Task: estimate the r2SCANh result for orthorhombic AgCu₂PS₄ in Pmn2₁ (+2.4% uniaxial deformation along [010]).
Answer: theoretical band gap 2.3 eV

Task: estimate the HLE16 result for triclinic ordered Mg₀.₂Zn₀.₈Te₀.₄Se₀.₆ in P1.
Answer: electron band mass 0.20 m0

Task: estimate the LDA result for tetragonal Ti₃Ga intermetallic in I4/mmm.
Answer: cell volume per atom 15 Å³ per atom
Measurements on Ti3Ga (P63/mmc) find a volume of 16.54 Å³/atom (diffraction).

Q: What does r2SCAN give for tetragonal lanthanum titanium aluminum carbide (LaTi₂AlC) in P4/mmm (remark: doubtful: the cells may be in different spin or electronic states, so their differences needn't come from the stated change; without LO-TO splitting)?
A: The ω_max(Γ) is 548 cm^-1.

Q: What does r2SCAN+D3(BJ) give for monoclinic silicon phosphide in C2/m?
A: The lattice parameter along the a axis is 15.71 angstrom, the lattice constant b is 3.518 angstrom, the c lattice constant is 9.290 angstrom, the mass density is 2.400 g/cm³, the average nearest-neighbor distance ⟨dNN⟩ is 2.261 angstrom and the conventional-cell β is 107.3 °.
Experimentally, SiP (Cmc21) has a density of 2.4 g/cm³ (powder).

Q: What does r2SCAN give for Mg2NiGa3 in Pmm2?
A: The ΔHf is -0.2 eV per atom.

Q: What does SevenNet-l3i5 (machine-learned potential) give for tetragonal ordered Ge₀.₅Sn₀.₅Se in P4/mmm?
A: The lowest optical-branch frequency at the BZ center (negative for an imaginary mode) is -88.10 cm^-1.

Task: estimate the HSE06 result for tetragonal Ag₂GeMoN₄ in I-4 (same cell size and shape as Na₂GeMoN₄).
Answer: lowest optical-branch frequency at the BZ center (negative for an imaginary mode) 53.19 cm^-1